{"compound": "MnSnO4", "space_group": "P2/c", "method": "a Pourbaix diagram (r²SCAN+rVV10, with tabulated energies of ions and oxides)", "largest share of its atoms other than O and H that dissolve or leave as gas at pH 0 from 1.23 to 1.8 V [%]": 50, "volume of the solids with oxygen that it turns into where it is least stable at pH 0 from 1.23 to 1.8 V, over its own": 0.6, "largest driving force to decompose in water at pH 0 from 1.23 to 1.8 V [eV per atom]": 0.16}
{"compound": "triclinic MnWO5", "space_group": "P-1", "method": "a Pourbaix diagram (r²SCAN+U, with tabulated energies of ions and oxides)", "largest share of its atoms other than O and H that dissolve or leave as gas at pH 0 from 1.23 to 1.8 V [%]": 50, "volume of the solids with oxygen that it turns into where it is least stable at pH 0 from 1.23 to 1.8 V, over its own": 0.7, "largest driving force to decompose in water at pH 0 from 1.23 to 1.8 V [eV per atom]": 0.17}
{"compound": "NiWO4", "space_group": "P2/c", "method": "a Pourbaix diagram (r²SCAN+U, with tabulated energies of ions and oxides)", "largest share of its atoms other than O and H that dissolve or leave as gas at pH 0 from 1.23 to 1.8 V [%]": 50, "volume of the solids with oxygen that it turns into where it is least stable at pH 0 from 1.23 to 1.8 V, over its own": 0.8, "largest driving force to decompose in water at pH 0 from 1.23 to 1.8 V [eV per atom]": 0.12}